LDA run on ordered GaAs₀.₈Sb₀.₂ (R3m) finished: formation energy = -0.25 eV per atom
HSE06 run on defect stannite ZnGa2Se4 (I-42m) finished: calculated bandgap energy = 2.12 eV; vs measured: band gap 2.44 eV (defective stannite, single crystal, 0 K, temperature-dependent optical absorption)
SOGGA11 run on IrAgCuAl (F-43m), at the lattice parameters of IrPdCuAl finished: DOS near EF (about ±0.2 eV) = 0.348 states/eV per atom, mean magnitude of the group velocity on the Fermi surface = 7.596 10⁵ m/s
PBE0 run on CsAcSe2 (P63/mmc), +1.6% biaxial strain in the (11-20) plane finished: calculated minimum direct energy gap = 4.147 eV
PET-OMat-S (machine-learned potential) run on V₂Fe (Fmmm) finished: frequency of the lowest Γ-point optical mode (negative values denote imaginary frequencies) = 150.0 cm-1
PBEsol run on Ir₂P₂TeS (P2₁) finished: static εr = 21.4
vdW-DF2 run on CuNiSb (P4/nmm) finished: DOS near EF (about ±0.2 eV) = 0.664 states/eV per atom
r2SCAN run on La₃Ni₂Au (P4/mmm) finished: V/N = 23.6 Å^3/atom